Computed values

Formula, Symmetry, experimental value, Method, Volume per atom [Å^3/atom]
KPbCeCl6, P-31c, -, r2SCAN+U, 34
NbSrGe3, "P63/mmc, no. 194", -, DFT-r2SCAN, 21
TiSe2, "R-3m, no. 166", TiSe2 (P-3m1): volume = 21.60 Å³/atom (diffraction), r2SCAN+rVV10, 23
Mg5LaCa4, "P4/mmm, no. 123", -, DFT-r2SCAN, 32
Pt12Ca2Ge7, "P-3, no. 147", -, DFT-r2SCAN, 17
Ca3CoGa3Ge2, P-62m, -, DFT-r2SCAN, 20
LiKB2Br8, "R-3, no. 148", -, r2SCAN+rVV10, 26
Li2CuPuCl8, P-1, -, r2SCAN+U+rVV10, 23
Sc2SnSb, Cmcm, -, DFT-r2SCAN, 25
NaHAt, "P-1, no. 2", -, r2SCAN+rVV10, 30
C4H16In2N2S7Sb2, C2/c, "volume = 14.63 Å³/atom (296 K, diffraction)", r2SCAN+rVV10, 14
Sn2In2Ba3, "Immm, no. 71", -, DFT-r2SCAN, 38
K3CePa2Te6, C2/m, -, r2SCAN+rVV10, 36
AlAu4Ge, "C2/c, no. 15", -, DFT-r2SCAN, 18
ZrNpSr2O6, "C2/m, no. 12", -, r2SCAN+U, 15
Rb4AsBr, "C2/c, no. 15", -, r2SCAN+rVV10, 45
Mg2Pd6Cu, P42/mnm, -, DFT-r2SCAN, 15
Ca10Sb4O3, "I4/mmm, no. 139", -, DFT-r2SCAN, 24
In3Rh2Sc2, "C2/m, no. 12", -, DFT-r2SCAN, 20
CsTiAt3, P63/mmc, -, r2SCAN+rVV10, 42
LiIn2AsSe2, I-4m2, -, r2SCAN+rVV10, 27
ZnGeSe2, "P3m1, no. 156", -, r2SCAN+rVV10, 23
TaNbMo2, P4/mmm, -, DFT-r2SCAN, 17
Sn7Ni2Ce3, "Cmmm, no. 65", volume = 23.71 Å³/atom (diffraction), DFT-r2SCAN, 24